Calculated properties

HSE06 hybrid DFT gives NH4Br (space group P-43m) a calculated least direct gap of 5.53 eV.
Experiment gives Ca2CdP2 (Cmc21) an optical gap of 1.98 eV (at an unstated temperature, by optical measurements). HSE06 hybrid DFT predicts that Ca2CdP2 (space group Cmc2_1, no. 36) has a calculated least direct gap of 2.05 eV.
HSE06 hybrid DFT predicts that thulium oxysulfide (space group P-3m1, no. 164) (remark: 4f levels left out) has a calculated least direct gap of 4.24 eV.
HSE06 hybrid DFT predicts that RbAg2TaS4 (space group I-42m) has a calculated least direct gap of 1.63 eV and a calculated band gap with spin-orbit coupling of 1.62 eV.
HSE06 hybrid DFT predicts that Na3Hg6Sn4F23 (space group P1) has a calculated least direct gap of 3.37 eV.
Measurements on BiSI (Pnma) find a smallest direct gap of 1.63 eV (room-temperature photoluminescence peak). HSE06 hybrid DFT gives demicheleite-(I) (bismuth sulfide iodide) (space group Pnma, no. 62) a calculated least direct gap of 2.45 eV.
HSE06 hybrid DFT gives AgHgIS (space group Pmma, no. 51) a calculated least direct gap of 2.41 eV.
HSE06 hybrid DFT gives Ag3BrSe (space group P2_1/m, no. 11) a calculated least direct gap of 1.21 eV.
r²SCAN+rVV10 gives Re2O5(SO4)2 (space group Pbcm) a calculated least direct gap of 2.60 eV.
r²SCAN+rVV10 predicts that AgK2P (space group Cmcm, no. 63) has a calculated least direct gap of 1.52 eV.
When SrTe (Fm-3m) is measured, the smallest direct gap is 3.6 eV (optical spectroscopy). HSE06 hybrid DFT gives rock-salt strontium monotelluride a calculated least direct gap of 3.29 eV.
HSE06 hybrid DFT predicts that LaO4Pa (space group I4_1/amd, no. 141) has a calculated least direct gap of 4.58 eV.
HSE06 hybrid DFT predicts that Ag2LiNaO2 (space group Ibam, no. 72) has a calculated least direct gap of 2.55 eV.
HSE06 hybrid DFT gives yttrium(III) bromide (space group P6_3/mcm, no. 193) a calculated least direct gap of 3.80 eV.
r2SCAN meta-GGA gives tribasic sodium phosphate (space group Pnma, no. 62) a calculated least direct gap of 4.51 eV.
HSE06 hybrid DFT gives H6PtRb2 (space group Fm-3m, no. 225) a calculated least direct gap of 5.08 eV.
HSE06 hybrid DFT predicts that Mg2PbAs2 (space group P-3m1) has a calculated least direct gap of 0.88 eV.
Experimentally, CdIn2Se4 (P-42m) has a smallest direct gap of 1.64 eV (α, optical absorption). HSE06 hybrid DFT gives alpha-cadmium indium selenide a calculated least direct gap of 1.82 eV.
r2SCAN meta-GGA predicts that Cu2HgSe4Zr (space group I-42m, no. 121) has a calculated least direct gap of 0.58 eV and a calculated band gap with spin-orbit coupling of 0.52 eV.
HSE06 hybrid DFT predicts that Ge2P3SbZn2 (space group C2, no. 5) has a calculated least direct gap of 1.42 eV, a density of 4.63 g/cm³ and an energy above competing phases of 44 meV/atom.
In the lab, TiO2 (I41/amd) shows a smallest direct gap of 3.98 eV (anatase, experiment quoted from earlier work). HSE06 hybrid DFT gives anatase (titania) a calculated least direct gap of 3.99 eV.
HSE06 hybrid DFT predicts that CaF4Pd (space group I4_1/a, no. 88) has a calculated least direct gap of 3.30 eV.
HSE06 hybrid DFT predicts that Ge3(PO4)Cl3 (space group R3) has a calculated least direct gap of 4.98 eV.
HSE06 hybrid DFT predicts that CsY(CO3)2 (space group R-3m) has a calculated least direct gap of 5.79 eV, a density of 3.50 g/cm³ and an energy above competing phases of -54 meV/atom.